Simulation summary

At the HSE06@PBE level, tetragonal ordered Hf<sub>0.25</sub>Zr<sub>0.75</sub>O<sub>2</sub> (#115) ((001) in-plane biaxial strain of +0.75%) shows a computed energy gap of 6.00 eV.
At the RPBE level, a 2D form of NaSbSeTe (uniaxial strain ε<sub>xx</sub> = +1.2%, x ∥ shortest lattice vector) shows a computed energy gap of 0.68 eV.
According to RPBE, a 2D form of AlInSeTe<sub>2</sub> (with the lattice vectors of SbInSeTe<sub>2</sub>) has a computed energy gap of 0.00 eV.
According to PBE0@PBE, a 2D form of WS<sub>2</sub> has a computed energy gap of 2.97 eV.
At the GGA-PBE level, Ni3CuAl4 (R-3m) (-1% biaxial strain in the (0001) plane) shows a computed energy gap of 0.00 eV.
At the HSE06 hybrid DFT level, matlockite-type SrFBr shows a computed energy gap of 6.30 eV.
According to GGA-PBEsol, β-Sn (P = 1 GPa) has a computed energy gap of 0.00 eV. Experimentally, Sn (I41/amd) at ambient pressure has a band gap of 0 eV (a metal, no gap).
According to MS2, hexagonal In<sub>2</sub>GaAs<sub>3</sub> (#186) ((0001) in-plane biaxial strain of -1%) has a computed energy gap of 0.00 eV.
According to vdW-DF-cx, antifluorite Mg<sub>2</sub>Sn has a computed energy gap of 0.00 eV. As measured, it has a band gap of 0.33 eV (0 K, indirect).
At the PW91 level, WAs (I41md) (on the lattice of TaAs) shows a computed energy gap of 0.00 eV.
At the LDA (VWN) level, β-Nb<sub>3</sub>Br<sub>8</sub> ((0001) in-plane biaxial strain of +2%) (remark: doubtful: the gap is so narrow that the bands may be crossed or inverted) shows a computed energy gap of 0.07 eV. When unstrained Nb3Br8 (layer-dimerized low-temperature phase, R-3m) is measured, the optical gap is 0.37 eV (single crystal, FTIR transmission spectroscopy).
At the DFT-LDA level, Pb3Cl5Br (Cmc21) (at 4.5 GPa) shows a computed energy gap of 2.41 eV.